Simulation summary

| Crystal | Space group | Case | Method | Remark | Result | experiment |
|---|---|---|---|---|---|---|
| monoclinic Li<sub>2</sub>TeIBr<sub>5</sub> | Cm | -2% uniaxial strain along [100] | rVV10 | - | energy relative to the unstrained cell 1.242 meV/atom; uniaxial stress, positive in tension -0.690 GPa | - |
| rhombohedral ZnPbPAs | R3m | - | DFT (LDA) | - | formation energy -0.01 eV/atom | - |
| Ti3Mo2 | R-3m | -1% biaxial strain in the (0001) plane | EAM (force field) | - | energy relative to the unstrained cell 3.396 meV/atom; mean in-plane stress, positive in tension -3.247 GPa | - |
| rhombohedral LaPdAu<sub>2</sub> | R3m | - | DFT (LDA) | - | density of states within about 0.2 eV of the Fermi level 0.429 states/eV per atom; mean Fermi velocity 5.070 10⁵ m/s | - |
| rhombohedral Hf<sub>2</sub>TiTe<sub>6</sub> | R-3 | - | r²SCAN+rVV10 | - | lattice constant a 6.777 Å; lattice constant c 20.15 Å; density 7.274 g/cm³; mean distance to the nearest neighbour 2.816 Å | - |
| tetragonal Cs<sub>2</sub>AlH<sub>5</sub> | P4/mmm | - | DFT (LDA) | - | volume 18.1 Å³/atom | - |
| T2-MgAl<sub>2</sub>C<sub>2</sub> | P-3m1 | - | OFR2 | - | volume 11.4 Å³/atom | volume = 11.49 Å³/atom (298 K, diffraction) |
| rhombohedral KAuF<sub>6</sub> | R-3 | - | SevenNet-0+D3(BJ) (machine-learned potential) | - | formation energy -1.48 eV/atom | - |
| tetragonal HfNb<sub>2</sub>O<sub>4</sub> | I4<sub>1</sub>/amd | on the lattice of HfV2O4 | DFT (r2SCAN) | without LO-TO splitting | highest zone-center phonon frequency 759 cm-1 | - |
| CaZnAl | P4/nmm | - | PET-OMAD-S (machine-learned potential) | - | lowest optical phonon at the zone centre (negative if imaginary) 88.29 cm⁻¹ | - |
| TaMo2Pt | Ama2 | - | DFT-PBEsol | - | lowest optical phonon at the zone centre (negative if imaginary) 73.81 cm⁻¹ | - |
| tetragonal Cu<sub>4</sub>TiSe<sub>4</sub> | I-42m | - | HLE17 | - | hole mass (harmonic mean over directions) 1.245 m_e | - |
| cubic Ni<sub>4</sub>SnSiO<sub>8</sub> | F-43m | at 4 GPa | DFT (r2SCAN) | - | volume 10.0 Å³/atom | - |
| tetragonal Ti<sub>8</sub>FeRuPd<sub>2</sub> | I4/mmm | - | DFT (r2SCAN) | - | formation energy -0.39 eV/atom | - |
| tetragonal PdCu<sub>2</sub>Ga | P4/mmm | - | DFT (LDA) | - | density of states within about 0.2 eV of the Fermi level 0.418 states/eV per atom; mean Fermi velocity 6.531 10⁵ m/s | - |
| Cu8Co | I4/mmm | on the lattice of Cu8Al | vdW-DF-cx | - | density of states within about 0.2 eV of the Fermi level 0.736 states/eV per atom; spin polarisation near the Fermi level -59.76 %; largest spin moment on one atom 1.239 μB | - |